[r2SCAN meta-GGA] In₂SeS, antimony-on-selenium substitution in a sheet, 1/9 substitution: lattice constant a = 3.955 Å, height between the outermost atoms = 5.751 Å, mean distance from the doped site to its 3 nearest neighbours = 2.843 Å, change in area per atom = -0.223 %
[GGA-PBEsol] Cs2IBr (P4/mmm), Te substituting for Br, 1 in 8: lattice constant a = 5.286 Å, lattice constant c = 7.475 Å, mean distance from the doped site to its 6 nearest neighbours = 3.864 Å, change in volume per atom = 1.008 %
[GGA-PBE] Ni₃Zn₂Ga (P4/mmm): lattice constant a = 2.786 Å, lattice constant c = 9.456 Å, density = 8.522 g/cm³, mean distance to the nearest neighbour = 2.508 Å, shortest distance between two atoms = 2.496 Å
[r²SCAN+rVV10] Mo2SSeTe2 (P3m1), Fe substituting for Mo (next to 6 Te), 1 in 8: lattice constant a = 3.379 Å, lattice constant c = 13.48 Å, mean distance from the doped site to its 6 nearest neighbours = 2.649 Å, change in volume per atom = -0.382 %
[r²SCAN+D3(BJ)] montroydite (mercury oxide) (Pnma), gallium-on-mercury substitution, 1/16 substitution: lattice constant a = 6.716 Å, lattice constant b = 5.352 Å, lattice constant c = 3.523 Å, mean distance from the doped site to its 2 nearest neighbours = 1.845 Å, change in volume per atom = -2.632 %
[r2SCAN meta-GGA] ScInAl₂S₆ (R3): lattice constant a = 6.298 Å, lattice constant c = 16.95 Å
[GGA-PBE] CsKSnCl₆ (F4̄3m): lattice constant a = 10.49 Å, density = 2.896 g/cm³, mean distance to the nearest neighbour = 2.751 Å, shortest distance between two atoms = 2.476 Å
[GGA-PBEsol] 2H-gallium(III) arsenide: lattice constant a = 4.011 Å, lattice constant c = 6.607 Å, density = 5.219 g/cm³, mean distance to the nearest neighbour = 2.461 Å, shortest distance between two atoms = 2.461 Å; vs lab value: a = 3.989, c = 6.564 Å (powder); GaAs (F-43m): density 5.32 g/cm³ (semi-insulating)
[GGA-PBEsol] CoNiSi₄ (R3̄m), platinum-on-nickel substitution, 1/4 substitution: lattice constant a = 3.804 Å, lattice constant c = 18.70 Å, mean distance from the doped site to its 8 nearest neighbours = 2.442 Å, change in volume per atom = 2.912 %
[rev-vdW-DF2] WMo₃Te₈ (P6̄m2), antimony-on-tellurium substitution (site 4 of 4), 1/24 substitution: lattice constant a = 3.540 Å, lattice constant c = 27.85 Å, mean distance from the doped site to its 3 nearest neighbours = 2.749 Å, change in volume per atom = -0.780 %
[r2SCAN meta-GGA] SnSi₁₁ (P3m1), phosphorus-on-silicon substitution (site 7 of 11), 1/44 substitution: lattice constant a = 3.915 Å, lattice constant c = 19.07 Å, mean distance from the doped site to its 4 nearest neighbours = 2.364 Å, change in volume per atom = -0.524 %
[PBE+D3(BJ)] WMo₃S₈ (P6̄m2), rhenium-on-molybdenum substitution (site 2 of 2), x_Re = 8.33%: lattice constant a = 3.146 Å, lattice constant c = 24.11 Å, mean distance from the doped site to its 6 nearest neighbours = 2.392 Å, change in volume per atom = -0.421 %
[GGA-PBEsol] Ti2BSn (P63/mmc): lattice constant a = 3.223 Å, lattice constant c = 13.85 Å
[GGA-PBEsol] RuB2 (Pmmn), Co substituting for Ru, 1 in 16: lattice constant a = 2.849 Å, lattice constant b = 4.608 Å, lattice constant c = 4.009 Å, mean distance from the doped site to its 8 nearest neighbours = 2.114 Å, change in volume per atom = -0.778 %
[PBE+D3(BJ)] BiSb₅Te₆ (P3m1), selenium-on-tellurium substitution (site 1 of 6), 1/18 substitution: lattice constant a = 4.299 Å, lattice constant c = 23.42 Å, mean distance from the doped site to its 3 nearest neighbours = 2.840 Å, change in volume per atom = -0.724 %
[GGA-PBEsol] HfZr (P6̄m2), tantalum-on-zirconium substitution, +2% (0001) epitaxial strain, dopant fraction 1/18: lattice constant a = 3.232 Å, lattice constant c = 4.973 Å, mean distance from the doped site to its 12 nearest neighbours = 3.131 Å, change in volume per atom = -0.403 %
[GGA-PBEsol] zinc-blende SiGe (F-43m), Bi substituting for Ge, 1 in 16: lattice constant a = 5.590 Å, mean distance from the doped site to its 4 nearest neighbours = 2.655 Å, change in volume per atom = 1.807 %
[GGA-PBEsol] RuCoSi (P6̄2m): lattice constant a = 6.707 Å, lattice constant c = 2.770 Å
[GGA-PBE] In2GaAl2N5 (R3m), C substituting for N (next to 3 Ga and 1 In), 1 in 15: lattice constant a = 3.306 Å, lattice constant c = 41.23 Å, mean distance from the doped site to its 4 nearest neighbours = 2.050 Å, change in volume per atom = 0.445 %
[DFT-LDA] YPtCu₄ (F4̄3m): lattice constant a = 6.886 Å
[GGA-PBEsol] Ge2SiC (P3m1): lattice constant a = 3.539 Å, lattice constant c = 6.004 Å, density = 4.725 g/cm³, mean distance to the nearest neighbour = 2.060 Å, shortest distance between two atoms = 1.906 Å
[GGA-PBE] Ga₄AlPSb₄ (Cm): lattice constant a = 14.23 Å, lattice constant b = 4.306 Å, lattice constant c = 10.52 Å
[GGA-PBE] Ag₂ClBr (R3̄m), zinc-on-silver substitution, 25% Zn doping, in-plane biaxial strain of -1.5%, (0001) orientation (pseudocubic {111}): lattice constant a = 3.993 Å, lattice constant c = 20.10 Å, mean distance from the doped site to its 6 nearest neighbours = 2.819 Å, change in volume per atom = -0.477 %
[r2SCAN meta-GGA] wurtzite AlN (P63mc), C substituting for N, 4.17% C: lattice constant a = 3.119 Å, lattice constant c = 4.966 Å, mean distance from the doped site to its 4 nearest neighbours = 1.961 Å, change in volume per atom = 0.740 %